With PBE, we obtain for Sn2HfSiO8 in Cmm2 a hole effective mass m_h* harmonically averaged over directions of 1.646 mₑ.

Calculations on Hf4Zr2CP5 in Cm with AM05 yield a theoretical bandgap energy of 0.00 eV.

Calculations on InSn3 in Fm-3m (+1.6% uniaxial strain along [111]) with r2SCAN yield a DOS near E_F (about ±0.2 eV) of 0.570 states/eV per atom, an E_strained − E_unstrained of 0.021 meV per atom and a uniaxial stress σ (positive in tension) of -0.503 GPa.

With r2SCAN, we obtain for monoclinic WMo3N2 in C2/m, monoclinic (+2% biaxial strain in the (010) plane, other dimensions held) an avg. NN distance r_NN of 2.137 angstrom, a shortest N–neighbor distance in the first coordination shell of 2.127 angstrom and a longest N–X distance (X = first-shell neighbor) of 2.175 angstrom.

Calculations on hexagonal La8Te in P-62m, hexagonal (+4.5% biaxial strain in the (11-20) plane) with r2SCAN+D4 yield a DOS near E_F (about ±0.2 eV) of 1.356 states/eV per atom.

With PBE, we obtain for Y2CdS4 thiospinel a cell volume per atom of 25.7 Å³ per atom.

With LDA, we obtain for monoclinic ZrO2 a cell volume per atom of 11.4 Å³ per atom. In the lab, it shows a volume of 11.88 Å³/atom (diffraction).

Calculations on trigonal CSi5 in P3m1, trigonal with PBEsol yield a mass density of 2.548 g/cm^3, an avg. NN distance r_NN of 2.124 angstrom, an a of 3.568 angstrom, a c lattice constant of 9.010 angstrom and a mean distance between the carbon site and the 4 closest atoms of 2.075 angstrom.